Calculations on Ti3Co3GeSi2 (space group P-62m) with MACE-MPA-0 (machine-learned potential) yield a shear modulus (Hill average) of 76.19 GPa, a Young's modulus (Hill average) of 200.5 GPa, an elastic constant C11 of 265.3 GPa, an elastic constant C12 of 119.5 GPa, an elastic constant C13 of 158.1 GPa and an elastic constant C33 of 234.2 GPa.

Calculations on ScBP2 (space group P3m1) (on the lattice of AlBP2) with PBE+D3(BJ) yield a mean distance to the nearest neighbour of 2.248 Å and a mean distance from the Sc site to its first shell of neighbours of 2.603 Å.

Calculations on HfTiO4 (hafnium titanate) (space group No. 65) with GGA-PBE yield a density of 6.881 g/cm³, a mean distance to the nearest neighbour of 2.002 Å, a lattice constant a of 6.682 Å, a lattice constant b of 6.737 Å, a lattice constant c of 3.113 Å and a shortest distance from Ti to another atom of 1.979 Å. Measurements on HfTiO4 (Pbcn) find a density of 7.21 g/cm³.

Calculations on Nb4TiZrN6 (space group No. 5) (+0.8% biaxial strain in the (001) plane) with r²SCAN yield a volume of 10.9 Å³/atom.

Calculations on AlCo2Ti (space group No. 123) (-1.6% uniaxial strain along [001]) with GGA-PBEsol (remark: without LO-TO splitting) yield a top optical phonon of 420 cm-1.

With LDA, we obtain for Ba2ZrTiO6 (space group Pmm2) (+2% biaxial strain in the (001) plane) a volume of 13.9 Å³/atom.

Calculations on HfSiSe (hafnium silicon selenide) (space group No. 129) with GGA-PBEsol yield a lattice constant a of 3.589 Å, a lattice constant c of 8.199 Å, a density of 8.980 g/cm³, a mean distance to the nearest neighbour of 2.667 Å, a shortest distance from Se to its first shell of neighbours of 2.732 Å and a longest distance from Se to its first shell of neighbours of 3.203 Å. As measured, it has a = 3.63, c = 8.32 Å (diffraction) and a density of 8.65 g/cm³ (tetragonal, X-ray density).

Calculations on AlNbO4 (aluminum orthoniobate) (space group No. 60) with SevenNet-0 (machine-learned potential) yield an energy of formation of -2.77 eV/atom.